We ran r2SCAN+rVV10 on CsNaZrSe3 [Cmcm] and found that its enthalpy of formation is -1.6 eV per atom.

We ran DFT (r2SCAN) on Mg5Pd4Sn [P4/mmm] and found that its enthalpy of formation is -0.6 eV per atom.

When Y2AuAl [P4/mmm] is calculated with DFT (r2SCAN), the enthalpy of formation is -0.7 eV per atom.

When LaIrGa2 [P21/m] is calculated with DFT (r2SCAN), the enthalpy of formation is -0.8 eV per atom.

We ran DFT (r2SCAN) on Cs3KAs2O5 [Cm] and found that its enthalpy of formation is -1.7 eV per atom.

We ran r2SCAN+rVV10 on LaPtBi [P63mc] and found that its enthalpy of formation is -1.1 eV per atom.

When In2HfF6 [P-3m1] is calculated with r2SCAN+rVV10, the enthalpy of formation is -3.1 eV per atom.

When TiNbGe [P4/nmm] is calculated with DFT (r2SCAN), the enthalpy of formation is -0.6 eV per atom.

When Y4Ni6Al23 [C2/m] is calculated with DFT (r2SCAN), the enthalpy of formation is -0.5 eV per atom. In the lab, it shows a formation enthalpy of -1670 kJ/mol (high-temperature direct synthesis calorimetry).

When Cu2Mg3(AsO4)3 [C2/c] is calculated with r2SCAN+U, the enthalpy of formation is -1.9 eV per atom.

When Sc2Mo3Si4 [Pnma] is calculated with DFT (r2SCAN), the enthalpy of formation is -0.7 eV per atom.

When manganese hydrazinium sulfate [P-1] is calculated with r2SCAN+U+rVV10, the enthalpy of formation is -1.0 eV per atom.

We ran DFT (r2SCAN) on Zr2Ge [I4/mcm] and found that its enthalpy of formation is -0.8 eV per atom.

When LaRuIrGe2 [I-4m2] is calculated with DFT (r2SCAN), the enthalpy of formation is -0.8 eV per atom.

We ran DFT (r2SCAN) on CaYIn2 [P4/mmm] and found that its enthalpy of formation is -0.6 eV per atom.

We ran r2SCAN+rVV10 on Na2InSnCl5 [Cmc21] and found that its enthalpy of formation is -1.5 eV per atom.